{"compound": "O2Ti", "space_group": "P3_221", "method": "PBEsol", "volume [Å³/atom]": 19.7, "experiment": "O2Ti (P42/mnm): volume = 10.39 Å³/atom (300 K, diffraction)"}
{"compound": "Ca2TiRuO6", "space_group": "P4/mmm", "method": "r2SCAN", "remark": "doubtful", "formation energy [eV/atom]": -2.67}
{"compound": "Al4Bi2O9", "space_group": "Pbam", "system": "(001) biaxial strain, ε = +2%", "method": "PET-MAD-S 1.6 (machine-learned potential)", "volume [Å³/atom]": 12.3, "experiment": "unstrained Al4Bi2O9 (Pbam): volume = 11.91 Å³/atom (300 K, diffraction)"}
{"compound": "Al2Ga3InN6", "space_group": "P3m1", "method": "BLYP", "hole mass (harmonic mean over directions) [m_e]": 0.750}
{"compound": "AlIn2N5Y2", "space_group": "R-3m", "method": "PBE", "hole mass (harmonic mean over directions) [m_e]": 0.625}
{"compound": "Mo4S5SeTe2", "space_group": "P3m1", "system": "-3% biaxial strain in the (0001) plane", "method": "rev-vdW-DF2", "energy relative to the unstrained cell [meV/atom]": 28.05, "mean in-plane stress, positive in tension [GPa]": -7.787}
{"compound": "YAuH2O4", "space_group": "Pm", "method": "PBE", "volume [Å³/atom]": 11.1}
{"compound": "SbScSe2Te", "space_group": "R3m", "method": "HSE03", "calculated smallest direct gap [eV]": 0.680}
{"compound": "SrZn2P2", "space_group": "P-3m1", "method": "PET-MAD-S 1.6 (machine-learned potential)", "remark": "without LO-TO splitting", "highest zone-center phonon frequency [cm-1]": 299, "experiment": "SrZn2P2 (P-3m1): highest zone-centre phonon = 313 cm⁻¹ (film, Raman)"}
{"compound": "ordered WS1.5Te0.5", "space_group": "P3m1", "method": "PBE+D3(BJ)", "formation energy [eV/atom]": -0.68}
{"compound": "GeHfO4", "space_group": "I4_1/a", "system": "(001) biaxial strain, ε = +3%", "method": "PBE", "mean electron effective mass [m_e]": 0.77}
{"compound": "BiSbSe3", "space_group": "Pnma", "system": "-1% uniaxial strain along [010]", "method": "PBE+D3(BJ)", "volume [Å³/atom]": 26.8}
{"compound": "O4SiTi", "space_group": "P2", "system": "uniaxial ε_[001] = +3%, ε⊥ = 0", "method": "SevenNet-l3i5 (machine-learned potential)", "energy relative to the unstrained cell [meV/atom]": 5.669, "uniaxial stress, positive in tension [GPa]": 3.626}
{"compound": "FLuTe", "space_group": "R-3m", "method": "PBEsol", "volume [Å³/atom]": 22.6}
{"compound": "CoW7", "space_group": "Cmmm", "method": "PBEsol", "net magnetic moment [μB/atom]": 0.21}
{"compound": "Sn3Sr", "space_group": "Pm-3m", "method": "r2SCAN", "volume [Å³/atom]": 28.4}
{"compound": "BaSi3Zn4", "space_group": "P4/mmm", "method": "PBE", "lowest optical phonon at the zone centre (negative if imaginary) [cm⁻¹]": 63.76}
{"compound": "AsCrO4", "space_group": "I-4", "method": "PBE", "remark": "without LO-TO splitting", "highest zone-center phonon frequency [cm-1]": 781}
{"compound": "ScIn2YN4", "space_group": "P3m1", "method": "GW (G0W0 from PBEsol)", "calculated band gap [eV]": 1.29}
{"compound": "S8SnTi2W", "space_group": "C2/m", "method": "PBE", "lattice constant a [Å]": 11.75, "lattice constant b [Å]": 6.929, "lattice constant c [Å]": 7.447, "density [g/cm³]": 4.238, "mean distance to the nearest neighbour [Å]": 2.438, "β of the conventional cell [°]": 122.2}
{"compound": "BiTiO3", "space_group": "R-3c", "method": "PBEsol", "density of states within about 0.2 eV of the Fermi level [states/eV per atom]": 0.428}
{"compound": "N8Si5Zr", "space_group": "I-4", "method": "GFN1-xTB (tight binding)", "mean electron effective mass [m_e]": 4.13}
{"compound": "Al3AsSb2", "space_group": "Imm2", "system": "(001) biaxial strain, ε = -1%", "method": "PBE0@PBE", "calculated band gap [eV]": 2.34}
{"compound": "O6Pb2SnTi", "space_group": "Pmm2", "system": "(001) biaxial strain, ε = +0.75%", "method": "PBEsol", "volume [Å³/atom]": 13.2}